Calculated properties

YGa₂ (I4₁/amd, No. 141) by r2SCAN => formation energy per atom -0.8 eV per atom; vs measured: YGa2 (P6/mmm): formation enthalpy = -204 kJ/mol (give or take 0.024, by direct synthesis calorimetry)
Fe₃CoPtNi₇ (Pmm2, No. 25) by MS-B86bl (remark: doubtful: it includes the strain energy of another functional's geometry) => formation energy per atom -0.2 eV per atom
CdNiOS (P4/nmm) by r2SCAN => formation energy per atom -0.7 eV per atom
HfZrLiCuSn₄ (Pmm2, No. 25) by rSCAN (remark: doubtful: it includes the strain energy of another functional's geometry) => formation energy per atom -0.3 eV per atom
LuIn2 (P6/mmm) by PET-MAD-S 1.6 (machine-learned potential) => formation energy per atom -0.4 eV per atom
ZnCoC₄N₄Se₄ (I4̄, No. 82) by PBEsol => formation energy per atom 0.3 eV per atom
MgZrO3 (P4mm) by PBEsol => formation energy per atom -2.9 eV per atom
wurtzite InSb (P6₃mc, No. 186) by PET-MAD-S 1.6 (machine-learned potential) => formation energy per atom -0.2 eV per atom; vs measured: InSb (zincblende, F-43m): formation enthalpy = -30.5 kJ/mol (300 K)